Formula & Symmetry & Case & Method & Remark & Result & experimental value \\
\hline
MgW & Cmmm & +1.5% biaxial strain in the (001) plane, other dimensions held & SCAN & - & density of states N(E) averaged over approximately E$_F$ ± 0.2 eV 0.524 states/eV per atom; average Fermi velocity 5.157 10⁵ m/s; strain energy per atom 9.932 meV per atom; average in-plane stress (σ$_{xx}$ + σ$_{yy}$)/2 (tensile > 0) 6.286 GPa & - \\
CuSbF$_2$Cl$_2$ & #99 & - & PBE+D3(BJ) & - & density of states N(E) averaged over approximately E$_F$ ± 0.2 eV 0.124 states/eV per atom & - \\
TiPtNi2Si4 & Pm & on the lattice of HfPtNi2Si4 & revTPSS & - & density of states N(E) averaged over approximately E$_F$ ± 0.2 eV 0.468 states/eV per atom & - \\
full-Heusler SnCo$_2$Ti & - & - & PBE & doubtful & density of states N(E) averaged over approximately E$_F$ ± 0.2 eV 0.300 states/eV per atom & - \\
NiPtFe$_2$ & #156 & - & LDA & - & density of states N(E) averaged over approximately E$_F$ ± 0.2 eV 1.072 states/eV per atom; average Fermi velocity 2.722 10⁵ m/s; spin polarisation in the vicinity of the Fermi level -60.03 %; maximum site-projected spin moment 2.615 μ_B & - \\
Ge$_2$Ti$_2$Te$_5$ & #164 & (11$\bar{2}$0)-plane biaxial strain: +1.5% & r²SCAN+rVV10 & - & density of states N(E) averaged over approximately E$_F$ ± 0.2 eV 0.675 states/eV per atom & - \\
Ni$_2$KSe$_2$ & #139 & (001)-plane biaxial strain: -1% & AM05 & - & density of states N(E) averaged over approximately E$_F$ ± 0.2 eV 1.126 states/eV per atom; strain energy per atom 0.813 meV per atom; average in-plane stress (σ$_{xx}$ + σ$_{yy}$)/2 (tensile > 0) -0.667 GPa & - \\
CoMnLi$_2$P$_2$ & #115 & (001)-plane biaxial strain: -1% & PBEsol & - & density of states N(E) averaged over approximately E$_F$ ± 0.2 eV 0.557 states/eV per atom; strain energy per atom 1.799 meV per atom; average in-plane stress (σ$_{xx}$ + σ$_{yy}$)/2 (tensile > 0) -2.136 GPa & - \\
indium monobismuthide & #129 & ε_[001] = +2.4%, uniaxial & PBE & - & density of states N(E) averaged over approximately E$_F$ ± 0.2 eV 0.273 states/eV per atom; average Fermi velocity 6.527 10⁵ m/s; strain energy per atom 1.002 meV per atom; σ$_{uniaxial}$ (tensile > 0) 0.455 GPa & - \\
Ta4Ru2N3 & C2/m & - & PBEsol & - & density of states N(E) averaged over approximately E$_F$ ± 0.2 eV 0.596 states/eV per atom & - \\
ZrTaC & R3m & on the lattice of TiTaC & MS2 & - & density of states N(E) averaged over approximately E$_F$ ± 0.2 eV 0.571 states/eV per atom; average Fermi velocity 4.403 10⁵ m/s & - \\
RuBiO$_3$ & #160 & - & PBEsol & - & density of states N(E) averaged over approximately E$_F$ ± 0.2 eV 0.592 states/eV per atom; spin polarisation in the vicinity of the Fermi level 1.81 %; maximum site-projected spin moment 0.133 μ_B & - \\
FeMoB & #189 & at the lattice parameters of NbFeB & PBEsol & - & density of states N(E) averaged over approximately E$_F$ ± 0.2 eV 0.649 states/eV per atom; spin polarisation in the vicinity of the Fermi level -3.70 % & - \\
ordered In$_{0.5}$Al$_{0.5}$P$_{0.5}$Sb$_{0.5}$ & #156 & (10$\bar{1}$0)-plane biaxial strain: -1% & PBE & - & density of states N(E) averaged over approximately E$_F$ ± 0.2 eV 0.079 states/eV per atom; strain energy per atom 1.760 meV per atom; average in-plane stress (σ$_{xx}$ + σ$_{yy}$)/2 (tensile > 0) -1.019 GPa & - \\
WNbTa$_2$C$_4$ & #187 & (0001)-plane biaxial strain: -2% & PBE & - & density of states N(E) averaged over approximately E$_F$ ± 0.2 eV 0.635 states/eV per atom & - \\
TaNb$_3$CN$_2$ & #107 & under 6 GPa & PBE & - & density of states N(E) averaged over approximately E$_F$ ± 0.2 eV 0.453 states/eV per atom & - \\
AlNbN$_2$ & #164 & (0001)-plane biaxial strain: +1.2% & r2SCAN & - & density of states N(E) averaged over approximately E$_F$ ± 0.2 eV 0.258 states/eV per atom; strain energy per atom 5.614 meV per atom; average in-plane stress (σ$_{xx}$ + σ$_{yy}$)/2 (tensile > 0) 7.521 GPa & - \\
TiTa3Mo4 & Cmm2 & +0.5% biaxial strain in the (010) plane & LDA & - & density of states N(E) averaged over approximately E$_F$ ± 0.2 eV 0.939 states/eV per atom & - \\
ordered Ta$_{0.5}$Nb$_{0.5}$C & #187 & - & PBEsol & - & density of states N(E) averaged over approximately E$_F$ ± 0.2 eV 0.452 states/eV per atom & - \\
monostrontium ruthenate & #140 & under uniaxial strain of +3% in the [110] direction, other dimensions fixed & PW91 & - & density of states N(E) averaged over approximately E$_F$ ± 0.2 eV 0.438 states/eV per atom; spin polarisation in the vicinity of the Fermi level -40.54 %; maximum site-projected spin moment 1.324 μ_B & unstrained SrRuO3 (Pnma): ordered moment = 1.4 μB (for Ru, neutron powder diffraction) \\
TaRuPb$_2$O$_6$ & #225 & under 4 GPa & PBEsol & - & density of states N(E) averaged over approximately E$_F$ ± 0.2 eV 0.336 states/eV per atom; spin polarisation in the vicinity of the Fermi level -53.40 %; maximum site-projected spin moment 0.701 μ_B & - \\
ZrTiN2 & P-6m2 & - & r²SCAN+SOC & - & density of states N(E) averaged over approximately E$_F$ ± 0.2 eV 0.281 states/eV per atom & - \\
ReWS$_3$Se & #156 & - & r²SCAN+rVV10 & - & density of states N(E) averaged over approximately E$_F$ ± 0.2 eV 0.404 states/eV per atom & - \\
PbSnO2S & I4mm & - & optB88-vdW & - & density of states N(E) averaged over approximately E$_F$ ± 0.2 eV 0.350 states/eV per atom & - \\
TaTiSi$_4$ & #38 & ε_[010] = +1%, uniaxial & PBEsol & - & density of states N(E) averaged over approximately E$_F$ ± 0.2 eV 0.437 states/eV per atom; strain energy per atom 0.821 meV per atom; σ$_{uniaxial}$ (tensile > 0) 1.955 GPa & - \\
ordered Zr$_{0.25}$Hf$_{0.75}$C & #166 & - & PBE & - & density of states N(E) averaged over approximately E$_F$ ± 0.2 eV 0.141 states/eV per atom & - \\
InCuCoSb & #31 & (001)-plane biaxial strain: +1.2% & PBE & - & density of states N(E) averaged over approximately E$_F$ ± 0.2 eV 0.641 states/eV per atom; strain energy per atom 2.455 meV per atom; average in-plane stress (σ$_{xx}$ + σ$_{yy}$)/2 (tensile > 0) 1.771 GPa & - \\
Heusler Pd$_2$LiGe & - & - & PBEsol & - & density of states N(E) averaged over approximately E$_F$ ± 0.2 eV 0.445 states/eV per atom; average Fermi velocity 7.156 10⁵ m/s; G$_H$ 24.82 GPa; VRH Young's modulus 70.22 GPa; stiffness matrix element C11 138.7 GPa; stiffness matrix element C12 135.4 GPa & - \\
Ni$_3$PdGeSi$_3$ & #6 & under uniaxial strain of +2% in the [010] direction, other dimensions fixed & r²SCAN+rVV10 & - & density of states N(E) averaged over approximately E$_F$ ± 0.2 eV 0.317 states/eV per atom & - \\
Sn$_2$CuAu & #164 & (10$\bar{1}$0)-plane biaxial strain: -0.8% & PBEsol & - & density of states N(E) averaged over approximately E$_F$ ± 0.2 eV 0.317 states/eV per atom; average Fermi velocity 11.60 10⁵ m/s; strain energy per atom 0.665 meV per atom; average in-plane stress (σ$_{xx}$ + σ$_{yy}$)/2 (tensile > 0) -0.696 GPa & - \\
alpha-moly disilicide & #139 & (110)-plane biaxial strain: +2% & revPBE & - & density of states N(E) averaged over approximately E$_F$ ± 0.2 eV 0.095 states/eV per atom & - \\
Al & Fm-3m & at 16 GPa & PBEsol & - & density of states N(E) averaged over approximately E$_F$ ± 0.2 eV 0.342 states/eV per atom; average Fermi velocity 14.76 10⁵ m/s; direction-averaged ω$_p$ 12.43 eV; direction-averaged ρλ 5.146 10⁻¹⁶ Ω m² & Al (Fm-3m) at ambient pressure: plasma energy = 12.5 eV (by fitting optical data), product of resistivity and mean free path = 7.6 10⁻¹⁶ Ω m² (single crystal, by Fuchs' model, residual resistivity against thickness) \\